NiCo2AgF8, thin (010)-oriented layer, about 10 Å thick (on the ordered crystal's own axes), with H for the outermost F by HISS → theoretical band gap 0.00 eV
IrBaSbO6 (space group P312), (11-20) surface plane, 10.6 Å film by PBEsol → largest spin moment on one atom 0.580 μB
Y2PTe (space group R3m), La_Y (3-fold site), 1 in 14 by AM05 → density of states within about 0.4 eV of the Fermi level 0.441 states/eV per atom
CuSiO3 (space group Pmma), vanadium replacing copper, 12.5% V by rVV10 (remark: not the ground state; doubtful) → theoretical widest gap near the Fermi level 0.647 eV [observed: undoped CuSiO3 (dehydrated dioptase, R-3): band gap 3.52 eV (powder, 300 K, UV-VIS reflectance)]
Zr3SSe5 (space group P3m1), neutral O_i, 36-atom cell, from the pure elements by r²SCAN+D3(BJ) → defect formation energy -1.51 eV
C49 TiSi2, (110) surface plane, 17.0 Å film by OFR2 → work function 3.30 eV [observed: TiSi2 (Fddd): work function 4 eV]
ordered Sn0.6Ge0.1Si0.3 (space group P1), neutral V_Si (next to 1 Ge and 3 Si), 30-atom cell by HISS (remark: doubtful: a label or description may not fit the structure that was computed) → density of states within about 0.4 eV of the Fermi level 0.195 states/eV per atom
AlTa4S8 (space group F-43m), Br_S (3-fold site), 12.5% Br by HSE06 → density of states within about 0.4 eV of the Fermi level 0.023 states/eV per atom
Tl2MnCl2Br4 (space group I4/mmm), (101) surface, 5.7 Å film by PBEsol+SOC → net moment 0.33 μB per atom
Ag3Pd, thin (100)-oriented layer, about 12 Å thick ({0001} on the underlying hexagonal axes), with Zn for the outermost Ag by HSE06 → work function 4.44 eV
CoMn3 (space group P4/mmm), (110) surface plane, 3.9 Å film by HSE06 (remark: doubtful) → work function 3.74 eV
NiAl3 (space group Pmmm), neutral Ni-on-Al antisite (next to 10 Al and 2 Ni), 32-atom cell, Ni-rich by AM05 (remark: doubtful: it includes the strain energy of another functional's geometry) → defect formation energy -1.60 eV
Sn2Ag2Mg2Sr (space group R-3m), (10-10) surface plane, 5.4 Å film by r2SCAN → mean distance to the nearest neighbour 2.928 Å, distance between the film's outermost nuclei 4.152 Å, shortest distance between two atoms 2.799 Å
Nb2CaO6 (space group C2/m), neutral V_O (site 1 of 3), 36-atom cell, from the pure elements by PBEsol → defect formation energy 6.15 eV
Pd2HfSi2 (space group I4/mmm), (100) surface plane, 7.8 Å film by sX-LDA → density of states within about 0.2 eV of the Fermi level 0.447 states/eV per atom
NiPtNb2 (space group I4/mmm), neutral V_Nb, 36-atom cell by r²SCAN+rVV10 → density of states within about 0.4 eV of the Fermi level 0.762 states/eV per atom
Al3In2PAs4 (space group Imm2), neutral V_As (site 1 of 4), 30-atom cell by r2SCAN → theoretical widest gap near the Fermi level 0.808 eV, theoretical gap between filled and empty levels 0.000 eV
Ge2Sb2SeTe4 (space group Cm), (010) surface plane, 8.9 Å film by PBEsol → surface energy 0.28 J/m²
L12 Ir3Sc, neutral V_Ir, 32-atom cell by HSE06 → density of states within about 0.4 eV of the Fermi level 0.657 states/eV per atom
Cd2SiF8 (space group C2/m) by PET-MAD-S 1.6+D3(BJ) (machine-learned potential) → shear modulus (Hill average) 18.64 GPa, Young's modulus (Hill average) 51.43 GPa, highest zone-centre vibration of the computed cell 757.2 cm⁻¹, Poisson's ratio (Hill average) 0.380, longitudinal speed of sound in a polycrystal 4.410 km/s, transverse speed of sound in a polycrystal 1.942 km/s
Nb4InC2Se (space group P-6m2) by r2SCAN → density of states within about 0.4 eV of the Fermi level 0.428 states/eV per atom
ordered Mg0.75Zn0.25O (space group C2/c), neutral V_O (next to 4 Mg and 2 Zn), 32-atom cell by r2SCAN → mean outward shift of the defect site's first shell of neighbours -0.042 Å, largest shift of a host atom 0.443 Å
SnZnNa2S4 (space group I-42m) by PET-MAD-S 1.6 (machine-learned potential) → elastic constant C44 3.96 GPa, Poisson's ratio (Hill average) 0.397
Li2O (space group P42/mnm), (100) surface plane, 10.7 Å film by PBEsol → ionization potential 3.24 eV
In3Pd2Sc3 (space group P-62m), neutral In_Sc, 24-atom cell, from the pure elements by r²SCAN+SOC → defect formation energy 1.47 eV
Ga4InTe7 (space group Pmn21), Cd_Ga (site 2 of 2), 1 in 8 by PBEsol (remark: doubtful: the moment doesn't fit the electron count, so bands are partly filled on this k-mesh) → net spin moment of the cell 0.775 μB, largest spin moment on one atom 0.117 μB
Ta2WB2, (100) film, about 12 Å thick (on the ordered crystal's own axes), with Mo for the outermost Ta by HSE12s → theoretical band gap 0.00 eV
SnTe3 (space group P4/nmm), (100) surface, 4.4 Å film by r2SCAN → mean distance to the nearest neighbour 2.827 Å, distance between the film's outermost nuclei 2.494 Å, shortest distance between two atoms 2.715 Å
rock-salt AgCl (space group Fm-3m) by PBEsol → lattice constant a 5.448 Å [observed: a = 5.556 Å (rock salt)]
InIr2Ti (space group P4/mmm), neutral N_i, 32-atom cell by r2SCAN → largest shift of a host atom 0.430 Å
HfTiTe6 (space group P1) by SG4 → density of states within about 0.4 eV of the Fermi level 0.392 states/eV per atom
InAu2Mg3 (space group P4/mmm) by r2SCAN → lattice constant a 3.288 Å, lattice constant c 10.66 Å, density 8.377 g/cm³, mean distance to the nearest neighbour 2.871 Å, shortest distance between two atoms 2.810 Å